Simulation summary

crystal  symmetry  case  theory  remark  atomic volume [Å3/atom]  measured
SnPtS3Se  Pm  -  rVV10  -  22  -
Pt4Al3Ga  Im-3m  -  vdW-DF3-opt2  -  15  -
Ta4VN5  P-6m2  -  r²SCAN  -  10  -
monoclinic Ga2S3  -  -  r²SCAN  -  22  volume 21.34 Å³/atom (294 K, diffraction)
TiW2CN2  P3m1  -  r²SCAN  -  10  -
Th4N4BrCl3  I4mm  -  r²SCAN+SOC  -  20  -
Ba3RhO6  C2/m  -  optPBE-vdW  not the ground state  17  -
RuPd5  P-62m  -1.5% [11-20] uniaxial strain  r²SCAN+rVV10  -  14  -
ZrSn2Se4Te2  P3m1  -  HSE06+D3(BJ)  -  26  -
In4NP2As  P-4m2  -  GGA-PBEsol  -  23  -
SrBeSbH  P3m1  +3% [0001] uniaxial strain  r²SCAN+rVV10  -  19  -
CaMg5Se6  Cm  -  r²SCAN  -  28  -
stannite Cu2HgGeS4  -  -  PET-MAD-S 1.6 (machine-learned potential)  -  20  volume 19.84 Å³/atom (diffraction)
Mg3CdZn2Se6  P3m1  -  GGA-PBEsol  -  25  -
SrNaN  Cmcm  -  GGA-PBEsol  -  18  -
ordered Hg0.5Cd0.5Se  P3m1  -  GGA-PBEsol  -  29  -